PdHf (P4/nmm); HSE06; bulk elastic modulus 143 GPa
LaSiNbO6 (P-31c); r²SCAN; bulk elastic modulus 165 GPa
InAs (indium arsenide) (P6_3/mmc); BLYP; bulk elastic modulus 45 GPa [measured: InAs (F-43m): bulk modulus 58 GPa]
WVB4 (Pmma); HSE06; bulk elastic modulus 332 GPa
PdSrF6 (R-3); r²SCAN; bulk elastic modulus 23 GPa
AlInNb4C2 (P-6m2); PET-OMat-S (machine-learned potential); bulk elastic modulus 154 GPa
Cd4Sn2SeTe5 (P3m1); MACE-MPA-0 (machine-learned potential); bulk elastic modulus 44 GPa
ZnKRbTe (F-43m), using the RbKHgTe cell parameters; PET-MAD-S 1.6 (machine-learned potential); bulk elastic modulus 15 GPa
β-cristobalite-type germania (I-42d); r²SCAN; bulk elastic modulus 28 GPa [measured: GeO2 (rutile, P42/mnm): bulk modulus 265 GPa]
C6H6Ga2F2O4 (P-1); SevenNet-0+D3(BJ) (machine-learned potential); bulk elastic modulus 22 GPa
PtCoAl (P-62m); MACE-MPA-0 (machine-learned potential); bulk elastic modulus 162 GPa
PdFr2F6 (Fm-3m); PBEsol; bulk elastic modulus 17 GPa
AlCdAg6 (P4/mmm); r²SCAN; bulk elastic modulus 102 GPa
Ta2CoGe2 (C2/m); MACE-MPA-0 (machine-learned potential); bulk elastic modulus 210 GPa
Cd6Mg2Sr (Immm); MACE-MPA-0 (machine-learned potential); bulk elastic modulus 32 GPa
CoIrSi (P4/nmm); MACE-MPA-0 (machine-learned potential); bulk elastic modulus 236 GPa
In2NiPd3Au2 (Amm2); PBEsol; bulk elastic modulus 165 GPa
K2H2Te (C2/c); PBEsol; bulk elastic modulus 14 GPa
KRuF6 (potassium hexafluororuthenate(V)) (R-3); PET-OMat-S (machine-learned potential); bulk elastic modulus 15 GPa
Ba4AsS3 (Pm-3m); r²SCAN; bulk elastic modulus 41 GPa
AlIrTiMg (F-43m); N12; bulk elastic modulus 151 GPa
Al2CdTe4 (P-42m), using the ZnAl2Te4 cell parameters; LDA; bulk elastic modulus 49 GPa
TiRu4W3 (I4/mmm), using the Nb3Ru4Ti cell parameters; PBEsol; bulk elastic modulus 249 GPa
PbNiFe2 (P4/mmm); PBEsol; bulk elastic modulus 149 GPa